First-principles data

Formula, Space group, Method, Remark, Result, expt.
CrTe8Se7O32, "P1, #1", DFT-r2SCAN, the magnetic order is undecided, magnetic moment per atom 0.04 Bohr magnetons per atom, -
ZrNi4Sn intermetallic, "F-43m, #216", DFT-PBEsol, -, shear modulus μ 72 GPa; Young's modulus (Y) 191 GPa, -
NaMgP, P4/nmm, DFT-r2SCAN, -, cell volume per atom 21.3 Å³ per atom, -
Sr2NiMoO6, C2/m, DFT-HSE06, -, cell volume per atom 12.1 Å³ per atom, Sr2NiMoO6 (I4/m): volume 12.16 Å³/atom (diffraction)
ErPt7, Fm-3m, DFT-r2SCAN, -, shear modulus μ 63 GPa; Young's modulus (Y) 172 GPa, -
LaLuO3, Pnma, "PBEsol, at the excited state's structure", -, E_CBM − E(Ce³⁺ 5d) 0.67 eV, -
rosiaite-type CaSb2O6, -, DD-r²SCANH with spin-orbit coupling, -, theoretical VBM–CBM gap 6.34 eV, band gap 3.6 eV (layered structure)
HfMoAl intermetallic, "Cmcm, #63", DFT-r2SCAN, -, cell volume per atom 17.6 Å³ per atom, -